Calculated properties

compound; symmetry; system; experiment; functional; remark; result
PbBe2Ge2; P4/nmm; +3% uniaxial strain along [100]; -; PW91; doubtful: the k-mesh, or the interpolation on it, may be too coarse; mean density of states in a window of roughly ±0.2 eV centred on EF 0.196 states/eV per atom
In3NPAs; P3m1; -; -; GGA-PBEsol; -; volume 22.8 A^3/atom
CaMgS2; P4/mmm; -; -; GGA-PBEsol; -; hole effective mass mh* harmonically averaged over directions 0.443 mₑ
LaIn3; Pm-3m; -; -; GGA-PBE; -; volume 27.8 A^3/atom
NiCu3Al4; P4/mmm; -; -; PET-OMat-S (machine-learned potential); without LO-TO splitting; maximum zone-center phonon frequency (no LO-TO splitting) 338 cm⁻¹
ZrVAs2Cl2; -; ultrathin sheet; -; AM05; doubtful; workfunction 4.95 eV
potassium yttrium tetrafluoride; R-3m; -; -; GGA-PBEsol; -; minimum optical phonon frequency ω_min at the Γ point (imaginary modes negative) 90.07 cm⁻¹
Mg3Ti2O7; Cmc21; -; -; HSE; -; computed minimum direct band gap 4.458 eV
ordered Cd0.25Zn0.75Se0.25Te0.75; P3m1; under 1.5 GPa pressure; -; GGA-PBEsol; -; volume 27.2 A^3/atom
Cd4Hg2SSe5; P3m1; -; -; GGA-PBE; doubtful; "shear modulus (VRH average) 13.21 GPa; Hill Young's modulus EH 36.11 GPa; single-crystal elastic constant C11 63.66 GPa; single-crystal elastic constant C12 40.36 GPa; single-crystal elastic constant C13 31.17 GPa; single-crystal elastic constant C33 74.50 GPa"
L12 trinickel aluminide; -; under 16 GPa pressure; Ni3Al (cubic Cu3Au type (L1_2), Pm-3m) at ambient pressure: ordered moment 0.075 μB (for Ni, magnetisation); DFT-LDA; doubtful: the smearing may have much effect on the result; "mean density of states in a window of roughly ±0.2 eV centred on EF 1.067 states/eV per atom; average electron speed at the Fermi level 2.247 10⁵ m/s; highest spin magnetic moment among all atomic sites 0.001 μ_B"
ScInSe2Te; -; sheet; -; HSEsol; doubtful; ionization potential 5.35 eV
GaAl2P2As; Cm; -; -; PBE+D3(BJ); -; hole effective mass mh* harmonically averaged over directions 0.264 mₑ
LaCo3Si2; P6/mmm; -; -; WC; doubtful; mean density of states in a window of roughly ±0.2 eV centred on EF 0.441 states/eV per atom
chromium disilicide; Fm-3m; -; -; GGA-PBEsol; doubtful: it includes the strain energy of another functional's geometry; E − E(P6422) 617.6 meV atom⁻¹
ordered Si2.5Ge0.5C2; Imm2; -; -; r²SCAN; -; "lattice parameter a 3.156 Å; unit-cell parameter b 16.43 Å; c 4.596 Å; ρ 3.638 g/cm3; average nearest-neighbor distance 1.943 Å"
M'-lutetium tantalate; P2/c; -; -; GGA-PBE; -; electron band mass 1.96 mₑ
BaPbS2; R-3m; -; -; GGA-PBEsol; -; volume 28.7 A^3/atom
La3InB; Pm-3m; -; -; GGA-PBEsol; doubtful: it includes the strain energy of another functional's geometry; formation energy per atom -0.14 eV atom⁻¹
SiGe2N4; P21/m; +1.5% (001) biaxial strain, out-of-plane dimension fixed; -; DFT-LDA; -; "strain energy per atom 7.751 meV atom⁻¹; mean in-plane stress (negative in compression) 7.119 GPa"
TaCrP2; P3m1; -; -; MACE-MPA-0 (machine-learned potential); -; volume 17.6 A^3/atom
diniobium carbide; P-3m1; -1% (0001) biaxial strain; -; r²SCAN; -; volume 13.9 A^3/atom
Nd2NiPtO6; P21/c; -; -; PBE+U; -; "lattice parameter a 5.472 Å; unit-cell parameter b 5.800 Å; c 9.563 Å; β (conventional cell) 124.9 °"
TlGaSeTe; Fmmm; -; -; GGA-PBEsol; -; formation energy per atom -0.42 eV atom⁻¹